DFT results

Compound, Symmetry, System, Theory, Remark, Ionization potential [eV], lab value
sodium thallium sulfide NaTlS, Pnma, (001) face, DFT-r2SCAN, -, 4.01, -
As2Se2S, R-3m, (0001) face, r²SCAN+rVV10, -, 5.39, -
ScGaS3, P61, (10-10) surface, DFT-r2SCAN, -, 6.27, -
ZnAlP2N5, Cm, (010) surface, DFT-r2SCAN, -, 5.51, -
strontium vanadium oxide Sr3V2O8, R-3m, (10-11) face, DFT-r2SCAN, -, 4.96, -
BeGeN2, Pmc21, (130) face, DFT-r2SCAN, -, 5.97, -
hafnium titanium oxide HfTiO4, I41/amd, (100) face, DFT-r2SCAN, -, 7.40, -
Cu2HgSiTe4, Pmn21, (010) face, DFT-r2SCAN, -, 4.77, -
hafnium oxide HfO2, Pmn21, (010) face, DFT-r2SCAN, -, 8.13, -
SnGe3B12, Imm2, (010) face, DFT-r2SCAN, -, 4.22, -
Cd2SeS, I-42d, (110) face, DFT-r2SCAN, -, 6.11, -
CoScTe, F-43m, "(110) surface, no spin", DFT-r2SCAN, -, 3.56, -
Hg2GaSCl2, C2/m, (111) face, DFT-r2SCAN, -, 5.84, -
tin selenide SnSe, Ama2, (010) face, DFT-r2SCAN, -, 4.59, "SnSe (orthorhombic (GeS-type, Pnma)): ionisation energy = 4.92 eV ((100) face, XPS secondary cut-off)"
lithium tantalum telluride Li3TaTe4, P-43m, (100) face, r²SCAN+rVV10, -, 4.59, -
neodymium lutetium scandium oxide NdLuSc2O6, P21/m, (121) face, DFT-r2SCAN, 4f levels left out, 6.27, -